With PBE, we obtain for orthorhombic Cr2N4TiZr (Pmm2, orthorhombic) a total magnetic moment per atom of 0.54 Bohr magnetons per atom.
With PW91, we obtain for orthorhombic CaO6PbSn2 (Amm2, orthorhombic) a calculated minimum direct energy gap of 2.228 eV.
Calculations on a nanosheet of InS (+4.5% uniaxial strain along a shortest lattice vector) with PBE (remark: without LO-TO splitting) yield a highest-frequency Γ mode without LO–TO splitting of 267 cm⁻¹.
With r2SCAN, we obtain for a nanosheet of Pb2SSe (+0.5% biaxial strain in its plane) (remark: doubtful) a me* of 0.15 m0.
Calculations on tetragonal Ga2In3P5 (I-4m2, tetragonal) with PBE yield a cell volume per atom of 24.1 Å³/atom.
With MACE-MPA-0 (machine-learned potential), we obtain for hexagonal Al3C6Zr4 (P63/mmc, hexagonal) (-1.5% uniaxial strain along [0001]) an energy difference ΔE with respect to the unstrained lattice of 2.809 meV atom⁻¹ and an axial stress under uniaxial loading (tensile positive) of -4.802 GPa.
With PBE+D3(BJ), we obtain for monoclinic HfNbS8Sn2 (Cm, monoclinic) a density of electronic states g(E) within roughly 0.4 eV on either side of the Fermi level of 0.215 states/eV per atom.
With PBEsol, we obtain for Sr2HfZrO6 (P4/mmm) (on the lattice of Ca2HfZrO6) a calculated band gap of 3.43 eV.
With r2SCAN, we obtain for a nanosheet of CrTe2 (remark: not the ground state) a total magnetic moment per atom of 0.84 Bohr magnetons per atom.
Calculations on tetragonal GeO3Sn (I4/m, tetragonal) (at 0.5 GPa) with PBE yield a calculated band gap of 1.45 eV.
With PBEsol, we obtain for hexagonal HfMn2 (P63/mmc, hexagonal) a cell volume per atom of 13.5 Å³/atom. Measurements on it find a volume of 14.79 Å³/atom (diffraction).
With LDA, we obtain for Ge a bulk modulus B of 73 GPa. Measurements on Ge (Fd-3m) find a bulk modulus of 75 GPa (4-coordinated).
Calculations on NiIn2SnO6 (P-6m2) (+1.2% biaxial strain in the (0001) plane) with PBEsol yield an a of 3.546 Å, a c lattice constant of 11.47 Å, a density of 6.684 g/cm³, an average nearest-neighbor distance of 2.006 Å, a shortest In–X distance (X in the first shell) of 2.164 Å and a distance from indium to the furthest atom in its first coordination sphere of 2.537 Å.
With CHGNet 0.3.0 (machine-learned potential), we obtain for TaRuS4 (P21/c) (at 10 GPa) a cell volume per atom of 15.5 Å³/atom.
With r2SCAN, we obtain for a nanosheet of AsB an EA of 4.12 eV.
Calculations on a nanosheet of Ga6S3Se2Te (+0.8% uniaxial strain along a shortest lattice vector) with optB88-vdW (remark: doubtful) yield an ionization energy of 6.00 eV.